With DFT (r2SCAN), we obtain for orthorhombic HfRhGe (space group #62) an average volume per atom of 16 Å³/atom.
Calculations on tetragonal AgGa₅Se₄S₄ (space group #111) with DFT (r2SCAN) yield an E_form of -0.7 eV per atom.
Measurements on BaNiO3 (P63/mmc) find a volume of 13.20 Å³/atom (diffraction). Calculations on 2H-barium nickelate with r2SCAN+U+rVV10 yield an average volume per atom of 13 Å³/atom.
With DFT (r2SCAN), we obtain for tetragonal Ba₂SrIn₂O₆ (space group #139) an average volume per atom of 17 Å³/atom.
Calculations on the (010) surface of wolframite-type indium tantalate with HSE06, as a correction to r2SCAN yield a HSE06 electron affinity of 2.61 eV and an E_vac − E_VBM (HSE06) of 7.95 eV.
With DFT (r2SCAN), we obtain for CaCuIn2 (space group Cmcm) an E_form of -0.4 eV per atom.
Calculations on Ag8Al7WO16 (space group P-3m1) with r2SCANh yield an E_form of -2.0 eV per atom.
Calculations on orthorhombic zirconium pentatelluride (space group #63) with DFT (r2SCAN) yield a B0 of 18 GPa.